According to r²SCAN, As$_{2}$Cu$_{3}$K$_{3}$ (R$\bar{3}$m, #166) has a r2SCAN electronic dielectric constant of 6.86.
According to GGA-PBE, B$_{2}$Ir$_{3}$U (P6/mmm, #191) has a maximum atomic magnetic moment μ$_{max}$ of 1.99 Bohr magnetons, a net magnetization of 0.30 T, a magnitude of the spin polarisation of the Fermi-level density of states of 73 % and a FM stabilisation energy against the most favourable competing order of 3 meV per magnetic atom.
According to r²SCAN, LuRh$_{5}$Zn$_{4}$ (Cmmm, #65) has a mass per unit volume of 11.06 g/cc, a ΔE vs. competing phases of 21 meV per atom, an energy of cohesion of 4.29 eV/atom and a density of states at the Fermi level of 0.42 per eV per atom.
At the r²SCAN level, Be$_{3}$Ni$_{6}$W$_{2}$ (I4/mmm, #139) shows an average volume per atom of 10 A^3/atom.
According to r²SCAN+rVV10, F$_{7}$LiV$_{2}$ (Immm, #71) (remark: the magnetic order is undecided) has a total magnetic moment per atom of 0.4 μB/atom.
At the r²SCAN level, CuGe$_{3}$Hf$_{5}$ (P6$_{3}$/mcm, #193) shows a mass per unit volume of 12.07 g/cc, a ΔE vs. competing phases of 69 meV per atom, an energy of cohesion of 5.86 eV/atom and a density of states at the Fermi level of 0.60 per eV per atom.
According to GGA-PBE, cesium hexachloroniobate(V) (Fm$\bar{3}$m, #225) has a total magnetic moment per atom of 0.0 μB/atom.
According to r²SCAN, CMgZn (F$\bar{4}$3m, #216) has a calculated band-gap energy of 1.0 eV.
According to r²SCAN, Cs2UO2Cl4 (C2/m) has an average volume per atom of 30 A^3/atom. When Cs2UO2Cl4 (C2/m) is measured, the volume is 29.24 Å³/atom (diffraction).
According to r²SCAN, La$_{3}$N$_{4}$P$_{2}$Ta$_{2}$ (I4/mmm, #139) has a ΔH$_{f}$ of -1.6 eV/atom.
According to r²SCAN+D4, aluminum oxyfluoride (I4$_{1}$md, #109) has a mass per unit volume of 3.39 g/cc and a ΔE vs. competing phases of 163 meV per atom.
According to rev-vdW-DF2, As$_{2}$GaK$_{2}$Na (Ibam, #72) has a ΔH$_{f}$ of -0.5 eV/atom.
According to r²SCAN linear response, mean field, NiTcO3 (R3c) (transition: Néel) has a mean-field Néel temperature T_N from linear-response theory of 545 K.
According to r²SCAN, Fe$_{4}$MgZr (F$\bar{4}$3m, #216) has an average volume per atom of 14 A^3/atom.
At the r²SCAN+rVV10 level, Ge$_{2}$Ni$_{2}$Tl (I4/mmm, #139) shows an average volume per atom of 18 A^3/atom.
According to GGA-PBE, Ba3Y4O9 (R3) has an average volume per atom of 17 A^3/atom.